r2SCAN+rVV10 gives wurtzite-type AlN with zinc substituted on 16.7% and silicon on 16.7% of the cation sites (film orientation (0001), +1% biaxial strain, Al32Zn8Si8N48 simulation cell, one quasi-random structure) (remark: not checked against measurements) an a-axis length of 3.129 angstrom and a c of 4.970 angstrom.
DFT-HSE06 predicts that wurtzite Al0.67Sc0.33N with Mg on 18.8% of the cation sites and compensating vacancies on 6.25% of the N sites (stress-free, one quasi-random Al23Sc16Mg9N45 cell) (remark: not checked against measurements) has an a-axis length of 3.361 angstrom and a c of 4.976 angstrom.
DFT-r2SCAN predicts that layered hexagonal GaN co-doped with 12.5 cat% Mg and 12.5 cat% Zr, held flat (zero stress, one Ga36Mg6Zr6N48 special quasirandom structure (SQS)) (remark: not checked against measurements) has an a-axis length of 3.397 angstrom and a c of 4.669 angstrom.
DFT-r2SCAN predicts that Nb2CS MAX phase has a unit cell dimension a of 3.326 angstrom and a lattice constant c of 11.536 angstrom. When it is measured, a = 3.279, c = 11.49 Å (293 K, powder XRD).
DFT-HSE06 predicts that Pca2₁ HfO2 with 75% Zr on the cation sites (zero stress, one Zr24Hf8O64 special quasirandom structure (SQS)) has an a-axis length of 5.262 angstrom, a b of 5.051 angstrom and a c of 5.078 angstrom.
r2SCAN+rVV10 predicts that polar orthorhombic (Pca21) ZrO2 with Y on 6.25% of the cation sites and compensating vacancies on 1.56% of the O sites, with the dopants filling adjacent cation planes in turn, normal to the polar phase's c axis (stress-free, Zr30Y2O63 cell) has an a-axis length of 5.262 angstrom, a b of 5.084 angstrom and a c of 5.118 angstrom.
DFT (LDA) gives wurtzite AlN with 6.25% B on the cation sublattice (zero stress, one Al45B3N48 special quasirandom structure (SQS)) (remark: not checked against measurements) an a-axis length of 3.056 angstrom and a c of 4.895 angstrom.
DFT (LDA) gives layered hexagonal (held flat) GaN with Mg on 4.17% of the cation sites and Hf on 4.17% of the cation sites (stress-free, one quasi-random Ga44Mg2Hf2N48 cell) (remark: not checked against measurements) an a-axis length of 3.307 angstrom and a c of 4.642 angstrom.